Simulation summary

Al5GaAs6 (C222) (in the GaAl5P6 lattice) was studied in HSE, where its calculated smallest direct gap equals 1.921 eV.
Within HSE12s, B3N2P (Imm2) ((100) plane strained biaxially by -1.5%) is found to have a calculated smallest direct gap of 1.716 eV.
MoFr2OBr5 (I4mm) was studied in HSE, where its magnetic moment equals 0.11 μB/atom.
Within r²SCAN, Ge2ZnS2Te (P3m1) (remark: doubtful: it relaxed to a cell whose proportions differ from the given one's by over 8%; without LO-TO splitting) is found to have a highest zone-center phonon of 362 cm-1.
Within r²SCAN, RuNi4 (R-3m) is found to have a density of 9.832 g/cm³, a mean distance to the nearest neighbour of 2.476 Å, a lattice constant a of 2.538 Å, a lattice constant c of 30.51 Å and a mean distance from the Ni site to its 12 nearest neighbours of 2.514 Å.
AgCo2Zr2 (C2/m) was studied in HSE (remark: doubtful: it relaxed to a cell whose proportions differ from the given one's by over 8%), where its magnetic moment equals 0.26 μB/atom.
Experiment gives ZrSe2 (P-3m1) a smallest direct gap of 1.61 eV. ZrSe2 (I-42d) was studied in DD-r2SCANH, where its calculated smallest direct gap equals 3.132 eV.
K4FrBr5 (Immm) was studied in GGA-PBEsol, where its shear modulus (Hill average) equals 7.09 GPa, its Young's modulus (Hill average) equals 18.23 GPa, its Poisson's ratio (Hill average) equals 0.286, its longitudinal speed of sound in a polycrystal equals 2.646 km/s and its transverse speed of sound in a polycrystal equals 1.449 km/s.
Si2S3O (C2) was studied in HSE, where its calculated band gap equals 4.51 eV.
Within MACE-MPA-0 (machine-learned potential), Ir2CaO6 (P-31m) is found to have a bulk modulus of 90 GPa.
Ag3LiBa4P4 (Imm2) was studied in MACE-MPA-0 (machine-learned potential), where its shear modulus (Hill average) equals 29.98 GPa, its Young's modulus (Hill average) equals 74.96 GPa, its highest zone-centre vibration of the computed cell equals 324.4 cm⁻¹, its energy of mixing from BaAgP and BaLiP in the P63/mmc structure equals -0.592 meV/atom, its Poisson's ratio (Hill average) equals 0.250 and its longitudinal speed of sound in a polycrystal equals 4.113 km/s.
Cd3SSeTe (Imm2) was studied in revTPSS, where its electron effective mass equals 0.08 m_e.
BiSn2Sr (P4/mmm) was studied in r²SCAN, where its lowest optical phonon at the zone centre (negative if imaginary) equals -42.73 cm⁻¹.
Within GGA-PBEsol, Al2In2GaN5 (R-3m) is found to have a calculated band gap of 1.53 eV.
MgPt2Ga (I4/mmm) was studied in GGA-PBEsol, where its resistivity at 300 K equals 5.3 μΩ cm.
InAuTe2 (P1) was studied in PET-OMAD-S (machine-learned potential), where its lowest optical phonon at the zone centre (negative if imaginary) equals 16.20 cm⁻¹.
CdPb3S2Se2 (R3m) was studied in LDA, where its volume equals 24.4 Å³/atom.
Within HSE06+BSE, MgZnO2 (Cmmm) (at 1.5 GPa) is found to have a refractive index at 589 nm with excitons of 1.909.
Within r²SCAN, Ni4CoMn (Pmmm) is found to have a volume of 11.0 Å³/atom.
Within r²SCAN, CaKRbH4 (I4mm) is found to have a static dielectric constant of 10.8.
Within GGA-PBEsol, Ti2WS2Se4 (Cm) is found to have a density of states within about 0.2 eV of the Fermi level of 0.501 states/eV per atom.
CaGeSeO6 (P312) was studied in LDA, where its shear modulus (Hill average) equals 69.43 GPa, its Young's modulus (Hill average) equals 176.8 GPa, its elastic constant C11 equals 304.7 GPa, its elastic constant C12 equals 122.3 GPa and its elastic constant C13 equals 64.17 GPa.
Within GGA-PBEsol, BaSn3Te4 (Pm-3m) (remark: doubtful: the gap is so narrow that the bands may be inverted) is found to have an electron effective mass of 0.10 m_e.
As measured, unstrained Pt (Fm-3m) has a plasma energy of 5.1 eV. As measured, unstrained Pt (fcc, Fm-3m) has a plasma energy of 5.15 eV (optical). Within GGA-PBEsol, Pt (+1% uniaxial deformation along [111]) is found to have a density of states within about 0.2 eV of the Fermi level of 1.790 states/eV per atom, a mean Fermi velocity of 4.293 10⁵ m/s, a Drude plasma energy (mean over directions) of 8.925 eV, a Drude plasma energy (in the basal plane) of 9.036 eV, a Drude plasma energy (along c) of 8.701 eV and a resistivity times mean free path, ρλ (mean over directions) of 3.450 10⁻¹⁶ Ω m².
Within MACE-MPA-0 (machine-learned potential), NiPt4Co (P4/mmm) (+1.5% uniaxial deformation along [100]) is found to have a volume of 14.3 Å³/atom.
As measured, HgS (P3221) has a band gap of 2.0 eV. Within HSE, HgS (P63mc) is found to have a calculated band gap of 0.42 eV.
Tl2MgSe4 (R-3m) was studied in PET-OMAD-S+D3(BJ) (machine-learned potential), where its elastic constant C44 equals 12.45 GPa and its Poisson's ratio (Hill average) equals 0.355.
Al4P2AsSb (R3m) was studied in LDA (remark: doubtful: the gap is so narrow that the bands may be inverted), where its hole mass (harmonic mean over directions) equals 0.269 m_e.
Within r²SCAN, Zn2MgLa (Amm2) is found to have a formation energy of -0.22 eV/atom.
GaTi3C (Pm-3m) was studied in GGA-PBEsol, where its density of states within about 0.4 eV of the Fermi level equals 0.648 states/eV per atom, its shear modulus (Hill average) equals 106.2 GPa, its Young's modulus (Hill average) equals 262.6 GPa, its elastic constant C11 equals 358.2 GPa, its elastic constant C12 equals 70.55 GPa and its elastic constant C44 equals 86.48 GPa.
InSi2 (R-3m) (in the InGa2 lattice) was studied in OFR2, where its density of states within about 0.2 eV of the Fermi level equals 0.479 states/eV per atom and its mean Fermi velocity equals 7.802 10⁵ m/s.
AlBP2 (P-4m2) ((001) plane strained biaxially by -1%) was studied in r²SCAN, where its strain normal to the (001) plane equals 0.578 %.